DFT results

| formula | symmetry | case | theory | remark | theoretical bandgap [eV] | experiment |
|---|---|---|---|---|---|---|
| WCoPt | Imm2 | - | r²SCAN+rVV10 | - | 0.00 | - |
| Ti5GaSb2 (101) | I4/mcm | d_slab = 11.5 Å | HSE06 | - | 0.00 | - |
| BaCu2Si | Pmmn | (100) surface, 12.5 Å film | r²SCAN+SOC | - | 0.00 | - |
| IrCo2NiGa4 | R-3m | (11-20) surface, 4.1 Å film | HSE06 | - | 0.00 | - |
| EuAuAs | P6_3/mmc | - | r2SCAN | - | 0.00 | band gap = 0 eV (metallic, no gap) |
| ordered ZnS0.4Se0.2Te0.4 (010) | Cm | d_slab = 6.0 Å | HSE12 | doubtful: the step to a band edge, which was taken from another method's bands, may not hold here | 3.11 | - |
| Au5Ag4Al | P4/mmm | - | HSE06 | - | 0.00 | - |
| Cs2SnBr2Cl2I2 | Fmmm | - | HSE06 | - | 2.18 | - |
| In4Sn5 | C2/m | - | HSE06 | - | 0.00 | - |
| SrSiO3 (010) | Pna2_1 | d_slab = 16.9 Å | r2SCAN | - | 4.51 | - |
| matlockite-type BaFCl | P4/nmm | (100) surface, 10.9 Å film | HSE06 | - | 6.01 | - |
| BaCrO4 | Cmcm | (001) surface, 7.9 Å film | HSE06 | - | 4.28 | bulk BaCrO4 (Pnma): band gap = 2.63 eV (powder, UV-visible diffuse reflectance) |
| Ti2PdN (11-20) | R-3m | d_slab = 8.8 Å | PBEsol | - | 0.00 | - |
| LaRhNiAl2 (100) | P4/nmm | d_slab = 4.3 Å | r²SCAN+rVV10 | - | 0.00 | - |
| Ti2Rh (001) | I4/mmm | d_slab = 9.7 Å | r²SCAN-L | - | 0.00 | bulk Ti2Rh (phase not stated): band gap = 0 eV (a metal, no gap) |
| KGeVCl6 | P312 | - | PBEsol+DMFT | - | 0.86 | - |